{"formula": "orthorhombic lead copper fluoride PbCuF₇", "sg": "Imma, orthorhombic", "xc": "PBE", "net magnetic moment μ [μB per atom]": 0.00}
{"formula": "cubic BaSrZrSnO₆", "sg": "F4̄3m, cubic", "xc": "G0W0 from r²SCAN", "calculated minimum direct gap minus fundamental gap from G0W0, excluding exciton binding [eV]": 0.00}
{"formula": "monoclinic niobium selenide Nb₉Se", "sg": "C2/m, monoclinic", "xc": "r2SCAN", "formation energy [eV per atom]": -0.12}
{"formula": "MoOCl3", "sg": "P42nm", "xc": "r²SCAN+rVV10", "mass per unit volume [g/cm3]": 3.26, "E_compound − E_competing phases [meV per atom]": -34, "E_coh [eV per atom]": 4.01, "experiment": "MoOCl3 (monoclinic, P21/c): density = 3.151 g/cm³ (single crystal, X-ray density, X-ray diffraction)"}
{"formula": "rhombohedral rubidium chromium oxide RbCrO₂", "sg": "R3̄m, rhombohedral", "xc": "PBE", "V/N [Å³/atom]": 13.2}
{"formula": "LiBe2BO4", "sg": "Pmn21", "xc": "r2SCAN", "mass per unit volume [g/cm3]": 2.96, "E_compound − E_competing phases [meV per atom]": 7, "E_coh [eV per atom]": 6.10}
{"formula": "ThP2Se6", "sg": "P42/m", "xc": "r²SCAN+D4", "V/N [Å³/atom]": 29.3}
{"formula": "LiHg", "sg": "Fm-3m", "xc": "r2SCAN", "formation energy [eV per atom]": -0.20, "experiment": "LiHg (Pm-3m): formation enthalpy = -87 kJ/mol (291 K, thermochemical data quoted from Bichowsky and Rossini)"}
{"formula": "orthorhombic intermetallic ZrPtGa", "sg": "Pnma, orthorhombic", "xc": "PBE", "V/N [Å³/atom]": 17.9}
{"formula": "La3Ga", "sg": "Pm-3m", "xc": "r2SCAN", "calculated electronic band gap [eV]": 0.00, "experiment": "band gap = 0 eV (Cu3Au type, a metal, no gap)"}
{"formula": "monoclinic NaAl(CO₃)₂", "sg": "C2/c, monoclinic", "xc": "HSE06", "calculated lowest direct bandgap [eV]": 7.07}
{"formula": "orthorhombic Pr₄SbO₄I", "sg": "Cmmm, orthorhombic", "xc": "PBE", "mass per unit volume [g/cm3]": 6.45, "E_compound − E_competing phases [meV per atom]": -6}